Simulation summary

In2PSb (R3m), (11-20) surface, 8.8 Å film
functional: GGA-PBEsol
surface energy: 0.44 J/m²

In2Ga2Al2Sb5As (Pm)
functional: GGA-PBEsol
formation energy: -0.11 eV per atom

AuCrS2 (No. 166), Cr(Au)⁰, 32-atom cell
functional: WC
calculated widest gap near the Fermi level: 0.230 eV
calculated gap between filled and empty levels: 0.230 eV

zinc tin nitride (11-20) (No. 187), 7.3 Å film
functional: PBE+D3
work function: 4.39 eV
experiment: ZnSnN2 (Pna21): work function 4.04 eV (film, (001) face, UPS)

trigonal tellurium (No. 152)
functional: GGA-PBEsol
lattice constant a: 4.301 Å
lattice constant c: 5.960 Å
density: 6.658 g/cm³
mean distance to the nearest neighbour: 2.918 Å
shortest distance between two atoms: 2.918 Å
experiment: a = 4.457, c = 5.927 Å (hexagonal), density 6.25 g/cm³ (hexagonal-rhombohedral)

PtPdSe4 (001) (No. 14), 5.9 Å film
functional: GGA-PBEsol
mean distance to the nearest neighbour: 2.376 Å
distance between the film's outermost nuclei: 4.644 Å
shortest distance between two atoms: 2.369 Å

WMo3Se8 (Pmm2)
functional: PBE0
calculated widest gap near the Fermi level: 1.979 eV
calculated gap between filled and empty levels: 1.979 eV

scandium orthoaluminate perovskite (001), 9.9 Å film
functional: MS2
electron affinity: 2.63 eV

TiNiSi2 (No. 123)
functional: PET-OMat-S (machine-learned potential)
shear modulus (Hill average): 51.48 GPa
Young's modulus (Hill average): 138.0 GPa
elastic constant C11: 188.1 GPa
elastic constant C12: 138.7 GPa
elastic constant C13: 107.6 GPa
elastic constant C33: 214.1 GPa

CoNi2Si6 (No. 71)
functional: PET-OMat-S (machine-learned potential)
volume: 13.0 Å³ per atom

HfZrTi2Se8 (No. 6), Hf(Ti)⁰ (site 2 of 2), 24-atom cell, from the pure elements
functional: MACE-MPA-0+D3(BJ) (machine-learned potential)
formation energy: -0.81 eV

bismuth antimonide (010) (No. 11), 4.5 Å film
functional: rVV10
remark: doubtful: it includes the strain energy of another functional's geometry
surface energy: 0.40 J/m²

fluorite-type Al2Cu (Fm-3m), (110) surface, 4.1 Å film
functional: GGA-PBE
work function: 4.46 eV

rock-salt titanium(IV) carbide (110) (No. 225), 6.1 Å film
functional: LDA
remark: doubtful: it includes the strain energy of another functional's geometry
surface energy: 3.96 J/m²
experiment: TiC (Fm-3m): mean surface energy 1.19 J/m² (face)

NaAsF6, (001) film, about 8 Å thick (on the ordered crystal's own axes)
functional: HSE
electron affinity: 3.99 eV

CeLaTe6 (No. 38)
functional: PBE+D3(BJ)
lattice constant a: 4.378 Å
lattice constant b: 4.366 Å
lattice constant c: 25.53 Å
density: 7.110 g/cm³
mean distance to the nearest neighbour: 3.159 Å
mean spacing of the layers: 12.76 Å

In2GaSb3 (No. 156), Li(i)⁰, 24-atom cell
functional: GGA-PBEsol
density of states within about 0.4 eV of the Fermi level: 0.139 states/eV per atom

HgMg3S2Se2 (11-20) (No. 156), 6.2 Å film
functional: HSE06@PBE
calculated band gap: 3.00 eV

hP12-WB2 (P63/mmc), N substituting for B (site 3 of 3), 4.17% N
functional: r²SCAN
density of states within about 0.4 eV of the Fermi level: 0.373 states/eV per atom

hexagonal molybdenum monophosphide (11-20), 9.6 Å film
functional: vdW-DF-C09
remark: doubtful: it includes the strain energy of another functional's geometry
surface energy: 2.99 J/m²

ScBi2FeO6 (No. 146), Fe(Bi)⁰ (site 2 of 2), 30-atom cell
functional: PBE0
remark: not the ground state
calculated widest gap near the Fermi level: 3.509 eV
calculated gap between filled and empty levels: 3.509 eV
net spin moment of the cell: 20 μB
largest spin moment on one atom: 4.209 μB

Sn2F3I (110) (No. 63), 8.1 Å film
functional: HSE06@PBE
calculated band gap: 3.50 eV

PdAu2Cu3Sn6 (No. 146)
functional: LDA
density of states within about 0.4 eV of the Fermi level: 0.348 states/eV per atom

ordered Ge0.75Si0.25 (No. 156), Sn(Ge) (site 5 of 9), 1 in 27
functional: GGA-PBEsol
substitution energy: 0.26 eV